Calculated properties

DFT (PBE) predicts that InGaBi2 (space group P3m1) has a ΔEf of 0.02 eV per atom. PBE+D3 predicts that Cd4SSe2Te (space group P3m1) (-1% biaxial strain in the (0001) plane) (remark: doubtful: so small a gap may close between the k-points) has a computed energy band gap of 0.03 eV. PET-MAD-S 1.6 (machine-learned potential) predicts that SnSiGe2 (space group P-4m2) (-2% uniaxial strain along [100]) (remark: without LO-TO splitting) has a highest optical phonon frequency at Γ of 375 cm-1. AM05 predicts that CdZnS2 (space group P3m1) has a computed energy band gap of 1.56 eV. r2SCAN meta-GGA gives Cr8Ag5O16 (space group P-1) a net spin moment of 0.72 μB/atom. CHGNet 0.3.0+D3(BJ) (machine-learned potential) predicts that W3MoS8 (space group Pmm2) (-3.6% biaxial strain in the (010) plane) has an energy relative to the unstrained structure of 32.92 meV per atom and a mean in-plane stress (negative in compression) of -8.235 GPa. DFT (PBE) predicts that Pt3Cd4 (space group C2/m) (on the lattice of Ni3Cd4) has a computed energy band gap of 0.00 eV. DFT (PBEsol) gives CoIrGe2Si2 (space group R-3m) a ΔEf of -0.35 eV per atom. DFT-LDA predicts that MgHgZnTe3 (space group Imm2) (+1% uniaxial strain along [010]) has an electron band mass of 0.06 m₀. DFT (PBEsol) gives CsCl-type MnPd (remark: doubtful) a near-Fermi-level density of states (DOS, window half-width ≈ 0.4 eV) of 0.592 states/eV per atom. rev-vdW-DF2 predicts that Sn2OS (space group P-4m2) has a cell volume per atom of 22.1 Å3/atom. DFT (PBEsol) gives PtAl2 (space group I4/mmm) a near-Fermi-level density of states (DOS, window half-width ≈ 0.2 eV) of 0.240 states/eV per atom and an avg. Fermi velocity vF of 9.663 10⁵ m/s. PET-OMat-S (machine-learned potential) predicts that cubic perovskite SrNbO3 (space group Pm-3m) has an aggregate compressional wave velocity VP of 6.881 km/s, an aggregate shear-wave velocity VS of 3.583 km/s and a Debye temperature from elastic wave velocities of 499.2 K. DFT (PBEsol) predicts that tetragonal SrTiO3 (space group I4/mcm) (-1.5% biaxial strain in the (001) plane) has an a of 5.414 angstrom, a cell parameter along the c axis of 7.902 angstrom, a ρ of 5.263 g/cc, a mean nearest-neighbor separation of 2.070 angstrom, a d_min(O–first shell) of 1.930 angstrom and a first-shell O bond distance (max.) of 1.976 angstrom. Measurements on unstrained SrTiO3 (I4/mcm) find a = 5.507, c = 7.796 Å (50 K). Measurements on unstrained SrTiO3 (Pm-3m) find a density of 5.11 g/cm³ (theoretical full density). DFT (PBE) gives W4Mo (space group Fmmm) (-0.5% biaxial strain in the (100) plane) a first-shell W bond distance (max.) of 2.757 angstrom and a lattice strain Δd/d0 of the (100) planes of 0.425 %. DFT-LDA predicts that Hf2Ti3CN4 (space group C2/m) has a cell volume per atom of 10.1 Å3/atom. DFT (PBE) gives YScInN3 (space group P-3m1) (+1% biaxial strain in the (0001) plane) an electron band mass of 0.32 m₀. MACE-MPA-0 (machine-learned potential) gives Pb2HfSnO6 (space group I4/m) (remark: without LO-TO splitting) a highest optical phonon frequency at Γ of 722 cm-1. PET-OMat-S (machine-learned potential) gives Al4InN5 (space group R-3m) a lowest optical phonon frequency at Γ (imaginary shown as negative) of 114.1 cm-1. DFT (PBE) gives AuInSSe (space group R3m) (at 6 GPa) a volumetric change of -6.636 %. DFT (PBE) predicts that MgCuZn4O6 (space group P3m1) (+3% biaxial strain in the (0001) plane, other dimensions held) has a mean nearest-neighbor separation of 2.034 angstrom, a d_min(O–first shell) of 2.022 angstrom and a first-shell O bond distance (max.) of 2.075 angstrom. DFT (PBE) predicts that Ni3Au2CuSn6 (space group P-3m1) has a near-Fermi-level density of states (DOS, window half-width ≈ 0.4 eV) of 0.459 states/eV per atom. DFT (PBEsol) predicts that NaLiB2F8 (space group Amm2) (+1% biaxial strain in the (010) plane) has a cell volume per atom of 11.5 Å3/atom. DFT (PBEsol) predicts that CdZnO2 (space group P3m1) has a cell volume per atom of 13.9 Å3/atom.